NiPt [P-6m2, no. 187] by PBE → volume 13.6 Å³ per atom
HfTiNbN3 [P-3m1, no. 164], ε_[0001] = +1.5%, uniaxial by r2SCAN → volume 10.7 Å³ per atom
MgMnTe2 [Pmn21, no. 31] by PBE (remark: not the ground state) → volume 33.3 Å³ per atom
La2ScAlO6 [I4/m, no. 87] by SevenNet-l3i5 (machine-learned potential) → volume 12.3 Å³ per atom
LiCoRhF6 [P42nm, no. 102] by PBE+U → volume 11.6 Å³ per atom
ordered AlAs0.25Sb0.75 [Cm, no. 8], -1.5% (010) biaxial strain by PET-OMat-S (machine-learned potential) → volume 27.8 Å³ per atom
GeSi2N4 [Pm, no. 6], -0.8% (100) biaxial strain by PET-OMat-S+D3(BJ) (machine-learned potential) → volume 11.0 Å³ per atom
NbMo3As4 [Pm] by PBEsol → volume 16.3 Å³ per atom
breithauptite (NiSb) [P63/mmc], -1.5% biaxial strain in the (0001) plane by PBE → volume 17.3 Å³ per atom [observed: unstrained NiSb (P63/mmc): volume 17.28 Å³/atom (diffraction)]
PtP2SnSe6 [C2], +1% uniaxial strain along [001] by rev-vdW-DF2 → volume 26.3 Å³ per atom
ordered Sn0.25Si0.75O2 [C2/m, no. 12] by rigid-ion Morse (force field) → volume 9.2 Å³ per atom
PbSiGe2 [R3m], -1% biaxial strain in the (11-20) plane by PET-OMAD-S (machine-learned potential) → volume 25.8 Å³ per atom